First-principles data

Dy3NiCrSe7 (P6_3) was studied in PBE, where its lattice constant a equals 9.853 Å and its lattice constant c equals 6.669 Å.
Within revTPSS, Co4HfZrSi4 (Cmmm) (+5.4% shear strain between [010] and [100]) is found to have a density of states within about 0.2 eV of the Fermi level of 0.471 states/eV per atom.
LiScFe2O4 (P4/mmm) (pressurized to 8 GPa) was studied in PBE, where its change in volume equals -6.428 %.
TiW3C2 (P6_3/mmc) was studied in SevenNet-0 (machine-learned potential) (remark: without LO-TO splitting), where its highest zone-center phonon equals 542 cm⁻¹.
Within PBEsol, Co2PtPd (Cmmm) (spins ferromagnetic) is found to have a magnetic moment of 1.17 μB per atom.
In the lab, unstrained NiPS3 (monoclinic layered honeycomb, C2/m) shows an ordered moment of 1.05 μB (for Ni, quoted from earlier experiment). In the lab, unstrained NiPS3 (monoclinic, C2/m) shows an optical gap of 1.6 eV. Within HSE06, nickel thiophosphate (C2/m) (+1% (001) biaxial strain) is found to have a calculated smallest direct gap of 2.942 eV and a largest spin moment on one atom of 1.475 μB.
BaLa3Sb3S (P-6m2) (pressurized to 6 GPa) was studied in r2SCAN+rVV10, where its calculated band gap equals 0.53 eV.
Within PBEsol, Ti3VSi2Ge2 (Pmmm) is found to have a formation energy of -0.48 eV per atom.
Sn2SSe (R-3m) (R-3m order with 50% unlike pairs) was studied in PBEsol, where its volume equals 25.0 Å³ per atom.
HfNi2 (I4/mmm) was studied in PBEsol, where its density equals 11.96 g/cm³, its mean distance to the nearest neighbour equals 2.622 Å, its lattice constant a equals 3.195 Å, its lattice constant c equals 8.051 Å and its mean distance from the Hf site to its 12 nearest neighbours equals 2.733 Å.
InGa2SbBi2 (P3m1) (-0.75% (0001) biaxial strain) was studied in PET-OMAD-S (machine-learned potential), where its energy relative to the unstrained cell equals 0.952 meV/atom and its mean in-plane stress, positive in tension equals -0.631 GPa.
Within MACE-MPA-0 (machine-learned potential), Ag2ZnO2 (P2_1/c) is found to have a bulk modulus of 74 GPa.
Within LDA, NaSn3 (Pm-3m) (-1.2% uniaxial strain along [001]) is found to have a calculated band gap of 0.00 eV.
Within PET-OMat-S (machine-learned potential), ordered GaAs0.8Sb0.2 (Cm) (remark: without LO-TO splitting) is found to have a highest zone-center phonon of 249 cm⁻¹.
ordered Ta0.5Nb0.5N (Imm2) was studied in AM05 (remark: doubtful: it includes the strain energy of another functional's geometry), where its formation energy equals -1.26 eV per atom.
Experiment gives unstrained AgCl (Fm-3m) a volume of 21.33 Å³/atom (diffraction). NaCl-type silver(I) chloride (+1.5% (110) biaxial strain) was studied in PBEsol, where its volume equals 20.3 Å³ per atom.
Within MACE-MPA-0 (machine-learned potential), Ni7Al2Sn2 (P-6m2) is found to have an elastic constant C44 of 22.69 GPa.
Measurements on GeTe (R3m) find a highest zone-centre phonon of 127 cm⁻¹ (rhombohedral ferroelectric, Raman scattering). alpha-GeTe (R3m) was studied in LDA (remark: without LO-TO splitting), where its highest zone-center phonon equals 135 cm⁻¹.
Within r2SCAN, CuScI3Br (Cm) (lattice fixed to that of CuGaI3Br) is found to have a calculated band gap of 0.54 eV.
Ti3Hf2C2N3 (R3m) (-1.2% (0001) biaxial strain) was studied in PBE, where its lattice constant a equals 3.096 Å, its lattice constant c equals 38.29 Å, its density equals 8.880 g/cm³, its mean distance to the nearest neighbour equals 2.176 Å, its shortest distance from Ti to its first shell of neighbours equals 2.138 Å and its longest distance from Ti to its first shell of neighbours equals 2.192 Å.
TiCoAgAl (P4mm) (-3.6% (001) biaxial strain) was studied in MACE-MPA-0 (machine-learned potential), where its energy relative to the unstrained cell equals 18.87 meV/atom and its mean in-plane stress, positive in tension equals -5.851 GPa.
Experiment gives unstrained Te (P3221) a highest zone-centre phonon of 141 cm⁻¹ (Raman at room temperature). trigonal Te (P3121) (+1.2% uniaxial strain along [1-100]) was studied in PBEsol (remark: without LO-TO splitting), where its highest zone-center phonon equals 126 cm⁻¹.
Within HSE06, FeNbS4 (P-6m2) is found to have a largest spin moment on one atom of 2.700 μB.
As measured, Si3N4 (amorphous) has a band gap of 5.0 eV (stoichiometric). Within PBE0, willemite-II silicon nitride is found to have a calculated band gap of 6.28 eV.
potassium iron trifluoride (P4/mmm) (strained +1.5% in shear between [001] and [110]) was studied in PBEsol, where its magnetic moment equals 0.00 μB per atom.
NbPtSe4 (P2/m) (pressurized to 4 GPa) was studied in PBE+D3(BJ), where its volume equals 19.8 Å³ per atom.
Within PW91, HfTaN2 (Amm2) (+1% uniaxial strain along [001]) is found to have a density of states within about 0.4 eV of the Fermi level of 0.315 states/eV per atom.
Measurements on unstrained ZnSe (zincblende, F-43m) find a band gap of 2.7 eV (298 K). Within GW (G₀W₀@PBE), zinc-blende ZnSe (F-43m) (+2% (111) biaxial strain) is found to have a calculated smallest direct gap of 1.843 eV.
tin(IV) nitride (I-43d) (pressurized to 20 GPa) was studied in PET-OMAD-S (machine-learned potential), where its volume equals 11.3 Å³ per atom.
NiHfO3 (R-3) (spin-unpolarized) was studied in PBE+U, where its calculated band gap equals 0.00 eV.
Within MACE-MPA-0 (machine-learned potential), LiCo2Sn (Fm-3m) (lattice fixed to that of LiPd2Sn) is found to have a longitudinal speed of sound in a polycrystal of 3.705 km/s, a transverse speed of sound in a polycrystal of 2.300 km/s and an elastic Debye temperature of 299.7 K.
When PbSe0.5Te0.5 (alloy, Fm-3m) at ambient pressure is measured, the band gap is 0.3 eV (300 K, optical gap). Within PBEsol, ordered PbSe0.5Te0.5 (R-3m) (pressurized to 2 GPa) is found to have a calculated smallest direct gap of 0.283 eV.